Calculated properties

We ran optB88-vdW on Na3Ba3Sb2Bi (space group #189) and found that its hole conductivity effective mass (directional harmonic mean) is 0.218 m₀. When C2H6S2 (space group P212121) (+4.5% shear strain between [100] and [010]) is calculated with HISS, the electron band mass is 1.38 m₀. When Al2MoTi3 (space group #65) (-3% (100) biaxial strain) is calculated with DFT-r2SCAN, the d_max from Mo to its first coordination shell is 2.732 Å and the lattice strain Δd/d0 of the (100) planes is 1.836 %. When BN (space group #187) (uniaxial ε_[1-100] = +3%, ε⊥ = 0) is calculated with DFT-HSE06 (remark: doubtful), the hole conductivity effective mass (directional harmonic mean) is 1.225 m₀. When SnZnSSe (space group #186) is calculated with rev-vdW-DF2, the median optical transition energy is 3.913 eV. We ran BEEF-vdW on Pd5Ti3 (space group #123) and found that its elastic stiffness c33 is 225.9 GPa, its elastic stiffness c44 is 57.93 GPa and its Poisson's ratio (Hill) is 0.372. Measurements on NbIr (L1_0, P4/mmm) find a density of 15.2 g/cm³. When NbIr (space group Pmma) is calculated with DFT-r2SCAN, the a-axis length is 13.77 Å, the unit-cell parameter b is 2.858 Å, the c lattice constant is 4.843 Å, the mass density is 14.91 g cm⁻³ and the average distance from each atom to its closest neighbor is 2.771 Å. We ran MS-PBEl on InAuSr (space group #62) (+0.75% (001) biaxial strain) and found that its density of states N(E) averaged over approximately EF ± 0.4 eV is 0.486 states/eV per atom. We ran HSE06+D3 on C6H10Cl4N4Pt (space group #2) (pressurized to 0.5 GPa) and found that its calculated energy gap is 3.87 eV. We ran DFT-HSE06 on K4NiPdS4 (space group C2/m) (-1.2% biaxial strain in the (001) plane) and found that its atomic volume is 23.3 A^3/atom. Measurements on Mo3S4 (Mo6PbS8 type, R-3) at ambient pressure find a band gap of 0 eV (a metal, no gap). We ran WC on Mo3S4 (space group R-3) (at 9 GPa) and found that its calculated energy gap is 0.00 eV. We ran DFT-PBEsol on ordered FeAl1.5Ga0.5 (space group #5) and found that its B0 is 158 GPa. We ran DFT-PBEsol on AuAgK2S2 (space group #187) and found that its wavenumber of the lowest-lying optical phonon at the Brillouin zone centre (negative if imaginary) is 42.41 cm⁻¹. We ran DFT-HSE06 on CuPd2Fe (space group #139) (parallel spin configuration) and found that its maximum local spin moment is 3.698 Bohr magnetons. When Rh2Cu2WMo (space group #44) is calculated with DFT-HSE06, the calculated energy gap is 0.00 eV. When AgCuN2C2O2 (space group #2) (ordered P-1 structure with 0% unlike-atom pairs) is calculated with DFT (LDA) (remark: doubtful: it includes the strain energy of another functional's geometry), the formation enthalpy is 0.19 eV/atom. We ran DFT-r2SCAN on C9Si7 (space group #156) and found that its atomic volume is 10.3 A^3/atom. When GaAlIn8P6Sb4 (space group #5) (sheared by +4.5% between the [100] and [010] axes) is calculated with HSE03+SOC, the calculated energy gap is 0.33 eV. When Sr2Pd3CuBi4 (space group P-4m2) (-2.4% uniaxial strain along [100]) is calculated with TM, the calculated energy gap is 0.00 eV. When Ge6Se5Te (space group #12) (uniaxially strained by +0.5% along [010]) is calculated with DFT-PBEsol, the atomic volume is 22.2 A^3/atom. When TiAl2MnO6 (space group #146) is calculated with AM05 (remark: not the ground state), the maximum local spin moment is 4.438 Bohr magnetons. As measured, Al (Fm-3m) at ambient pressure has a volume of 16.60 Å³/atom (diffraction). When body-centered cubic Al (pressurized to 5 GPa) is calculated with SevenNet-0 (machine-learned potential), the atomic volume is 15.6 A^3/atom. We ran DFT-PBEsol on Tl3SbBr6 (space group #225) and found that its wavenumber of the lowest-lying optical phonon at the Brillouin zone centre (negative if imaginary) is -47.43 cm⁻¹. When CaCs2ClI3 (space group #71) is calculated with r2SCAN0, the atomic volume is 46.4 A^3/atom. When LaYO3 (space group Imma) (-1% biaxial strain in the (100) plane) is calculated with PET-OMat-S (machine-learned potential), the E_strain is 2.537 meV per atom and the half-trace of the in-plane stress tensor (compression negative) is -2.626 GPa. When Al3AgMn2 (space group #123) is calculated with DFT-PBEsol, the wavenumber of the lowest-lying optical phonon at the Brillouin zone centre (negative if imaginary) is 71.32 cm⁻¹. We ran HSE06+D3(BJ) on C12H16Cl2AuN4O2 (space group #2) (pressurized to 4 GPa) (remark: doubtful: the average over energy may be far from the value at the Fermi level itself, and can even change the other way) and found that its density of states N(E) averaged over approximately EF ± 0.4 eV is 0.060 states/eV per atom. When RhAsS (space group #31) is calculated with DFT-PBEsol, the formation enthalpy is -0.67 eV/atom. When δ-Ni2Al3 (space group #164) is calculated with DFT-PBEsol, the atomic volume is 13.5 A^3/atom. Experiment gives InAgSe2 (I-42d) a band gap of 1.2 eV (powder, optical band gap). When InAgSe2 (space group #84) is calculated with HLE17, the calculated minimum vertical band gap is 3.074 eV. We ran DFT-HSE06 on tetragonal zircon VBiO4 (space group #141) (-1.6% (100) biaxial strain) and found that its calculated energy gap is 3.76 eV. We ran DFT-PBEsol on HgSn2CdSe4 (space group #10) and found that its mass density is 7.371 g cm⁻³, its average distance from each atom to its closest neighbor is 2.867 Å, its a-axis length is 7.022 Å, its unit-cell parameter b is 4.120 Å, its c lattice constant is 7.189 Å and its angle β between the conventional lattice vectors a and c is 110.2 °.